First-principles data

## Si5C4Ge in P3m1
PBEsol results
lattice constant a: 3.042 Å
lattice constant c: 15.40 Å
density: 3.513 g cm⁻³
average nearest-neighbor distance ⟨dNN⟩: 1.935 Å
smallest first-neighbour distance of carbon: 1.868 Å
longest center-to-vertex distance in the C coordination polyhedron: 1.896 Å

## Mo2CoS4 in C2/m
PBE results
lattice constant a: 12.38 Å
b-axis length: 3.202 Å
lattice constant c: 5.920 Å
density: 5.902 g cm⁻³
average nearest-neighbor distance ⟨dNN⟩: 2.332 Å
β angle of the conventional unit cell: 114.7 degrees
experiment: a = 13.091, b = 3.277, c = 5.897 Å (diffraction, on the paper's own axes)